formula, space group, system, method, remark, result, observed
SnGeSiN4, #6, (001) plane strained biaxially by -2%, PBE, -, electron band mass 0.28 m0, -
ordered Mg0.25Hg0.75S0.5Se0.5, #8, -, PET-OMAD-S (machine-learned potential), -, formation energy per atom -0.45 eV per atom, -
GeTi3O8, #5, -, SevenNet-0 (machine-learned potential), -, formation energy per atom -2.70 eV per atom, -
tetragonal PbTiO3, #99, -, PBE, -, length of lattice vector a 3.837 Å; unit cell dimension c 4.755 Å; theoretical density 7.188 g/cm³; average nearest-neighbor distance 1.990 Å; shortest O–neighbor distance in the first coordination shell 1.742 Å; longest O bond length in the first coordination shell 1.988 Å, "a = 3.895, c = 4.146 Å (tetragonal perovskite, 298 K), density = 7.72 g/cm³ (ceramic)"
Pb2HfSnO6, #25, -, PBEsol, doubtful, average nearest-neighbor distance at the 6-coordinate Hf site 2.065 Å, -
CuPbAl2S5, #156, -, LDA, -, V/N 17.7 Å3/atom, -
ordered Sn0.25Ge0.75Se, #6, -, GW (G₀W₀@PBE), -, calculated Eg 0.83 eV, -
cotunnite (PbCl2), -, -, HSE06, -, calculated Eg 4.84 eV, "band gap = 4.88 eV (orthorhombic, 298 K)"
YGe2SbS5, -, sheet, HSE06@PBE, doubtful, electron affinity χ 4.63 eV, -
Li4AgBr5, #139, at a pressure of 2 GPa, PBEsol, -, electron band mass 0.38 m0, -
AgZr2, #69, -, PBE, -, V/N 21.5 Å3/atom, AgZr2 (I4/mmm): volume = 21.08 Å³/atom (diffraction)
ordered Mg0.4Zn0.6Se0.2Te0.8, #160, -, PET-OMAD-S+D3(BJ) (machine-learned potential), -, lowest ω_opt(Γ) (< 0 if imaginary) 23.66 cm-1, -
ordered Mg0.5Zn0.5SiO3, #8, (100) plane strained biaxially by +1.5%, PET-OMAD-S (machine-learned potential), -, "elastic strain energy 4.112 meV atom⁻¹; average in-plane normal stress (+ tensile, − compressive) 4.337 GPa", -
SiGe5, P21, -, PBE0@PBE, -, calculated minimum direct energy gap 1.784 eV, -
Ga2AlN3, #156, (0001) plane strained biaxially by +3%, HSE06@PBE, -, calculated Eg 3.17 eV, "Ga2AlN3 (alloy, P63mc): band gap = 4.09 eV (film, photoluminescence peak)"
Mn3CuAu2Sn2, #38, +2% [100] uniaxial strain, PBE, -, DOS within ~0.2 eV of EF 0.779 states/eV per atom; degree of spin polarisation around EF -45.20 %; largest atomic spin magnetic moment 3.441 μ_B; elastic strain energy 1.544 meV atom⁻¹; uniaxial stress (tension positive) 1.341 GPa, -